{"compound": "ZnMgO2", "space_group": "No. 166", "expt.": "Mg0.5Zn0.5O (alloy): band gap = 4.5 eV (film, metastable solid solution)", "method": "HSE06+D3(BJ)", "calculated widest DOS gap near the Fermi level EF [eV]": 4.694, "calculated electronic gap between occupied and empty levels [eV]": 4.694}
{"compound": "MoWO6", "space_group": "No. 99", "system": "Cr_{Mo}, 1-in-4 replacement", "method": "DFT (r2SCAN)", "calculated widest DOS gap near the Fermi level EF [eV]": 0.220, "calculated electronic gap between occupied and empty levels [eV]": 0.000}
{"compound": "cubic zirconium diphosphate", "space_group": "No. 205", "method": "DFT (PBEsol)", "calculated widest DOS gap near the Fermi level EF [eV]": 4.678, "calculated electronic gap between occupied and empty levels [eV]": 4.678}
{"compound": "ZnCdSeTe", "space_group": "No. 156", "method": "hybrid DFT (HSE06)", "calculated widest DOS gap near the Fermi level EF [eV]": 1.593, "calculated electronic gap between occupied and empty levels [eV]": 1.593}
{"compound": "GaAlCdS4", "space_group": "No. 3", "system": "Bi_{Cd} (site 2 of 2), 1-in-4 replacement", "method": "PW91", "calculated widest DOS gap near the Fermi level EF [eV]": 1.244, "calculated electronic gap between occupied and empty levels [eV]": 0.000}
{"compound": "Mo3WS7Te", "space_group": "No. 156", "method": "DFT-LDA", "calculated widest DOS gap near the Fermi level EF [eV]": 0.334, "calculated electronic gap between occupied and empty levels [eV]": 0.334}
{"compound": "MnNiTi2O6", "space_group": "R3", "system": "neutral Ti vacancy (3-fold site), 40-atom cell", "method": "DFT (PBE)", "calculated widest DOS gap near the Fermi level EF [eV]": 0.397, "calculated electronic gap between occupied and empty levels [eV]": 0.000}
{"compound": "ZnTe", "space_group": "P6422", "system": "As substituting for Te, 16.7% As", "expt.": "undoped ZnTe (F-43m): band gap = 2.3 eV (300 K)", "method": "PBE+D3(BJ)", "calculated widest DOS gap near the Fermi level EF [eV]": 0.333, "calculated electronic gap between occupied and empty levels [eV]": 0.000}
{"compound": "BaAg2S2", "space_group": "P-3m1", "method": "DFT (r2SCAN)", "calculated widest DOS gap near the Fermi level EF [eV]": 1.354, "calculated electronic gap between occupied and empty levels [eV]": 1.354}
{"compound": "chalcopyrite MgSiAs2", "space_group": "I-42d", "system": "neutral As vacancy, 32-atom cell", "expt.": "undoped MgSiAs2 (I-42d): band gap = 1.83 eV", "method": "DFT (r2SCAN)", "calculated widest DOS gap near the Fermi level EF [eV]": 0.403, "calculated electronic gap between occupied and empty levels [eV]": 0.072}
{"compound": "Ti2ZrPb3O9", "space_group": "No. 25", "method": "hybrid DFT (HSE06)", "calculated widest DOS gap near the Fermi level EF [eV]": 3.547, "calculated electronic gap between occupied and empty levels [eV]": 3.547}
{"compound": "zinc(II) sulfide", "space_group": "No. 119", "system": "P_{S}, 6.25% P doping, -1% biaxial strain in the (001) plane", "expt.": "undoped ZnS (phase not stated): band gap = 3.6 eV (300 K)", "method": "DFT (PBEsol)", "calculated widest DOS gap near the Fermi level EF [eV]": 1.933, "calculated electronic gap between occupied and empty levels [eV]": 0.000}